Simulation summary

Task: estimate the rev-vdW-DF2 result for the (100) face of ScMgSe2I in I-4m2 (8.5 Å slab).
Answer: ionization energy 5.28 eV

Q: What does GGA-PBEsol give for a sheet of Sn2HfS5Se (remark: doubtful)?
A: The ionization energy is 6.32 eV.

Q: What does PBE+D3 give for a sheet of In2SeS in P63mc (3 monolayers) (remark: doubtful)?
A: The ionization energy is 5.98 eV.

Task: estimate the r²SCAN result for the (110) face of zinc-blende gallium phosphide (3.8 Å slab).
Answer: ionization energy 5.83 eV
Experimentally, it has an ionisation energy of 5.95 eV ((110) face).